SnSiO4 (I41md, tetragonal); MACE-MPA-0+D3(BJ) (machine-learned potential) (remark: without LO-TO splitting); highest Γ-point phonon frequency 866 cm^-1
NiPS3 (nickel phosphorus trisulfide) (C2/m, monoclinic), (001) biaxial strain, ε = +0.75%; rVV10 (remark: without LO-TO splitting); highest Γ-point phonon frequency 522 cm^-1 [observed: unstrained NiPS3 (monoclinic layered, C2/m): highest zone-centre phonon 588.4 cm⁻¹ (single crystal, 300 K, Raman)]
KMgAs (P4/nmm), on the lattice of KMgSb; GGA-PBEsol (remark: without LO-TO splitting); highest Γ-point phonon frequency 264 cm^-1
GaInSe2 (P63mc, hexagonal); PET-MAD-S 1.6+D3(BJ) (machine-learned potential) (remark: without LO-TO splitting); highest Γ-point phonon frequency 269 cm^-1
cuprite copper(I) oxide, under +6.75% shear between [001] and [110]; PET-OMat-S (machine-learned potential) (remark: without LO-TO splitting); highest Γ-point phonon frequency 638 cm^-1 [observed: unstrained Cu2O (cuprite, Pn-3m): highest zone-centre phonon 605 cm⁻¹ (single crystal, infrared reflectance with Kramers-Kronig transformation)]
NiCo2S4 (nickel cobalt sulfide) (C2/m, monoclinic); revPBE (remark: without LO-TO splitting); highest Γ-point phonon frequency 370 cm^-1 [observed: NiCo2S4 (Fd-3m): highest zone-centre phonon 373 cm⁻¹ (nanostructure, Raman in argon)]
NaYPd10 (P6/mmm); SevenNet-l3i5 (machine-learned potential) (remark: without LO-TO splitting); highest Γ-point phonon frequency 256 cm^-1
Ti2ScKO6 (P4/mmm, tetragonal); MACE-MPA-0 (machine-learned potential) (remark: without LO-TO splitting); highest Γ-point phonon frequency 808 cm^-1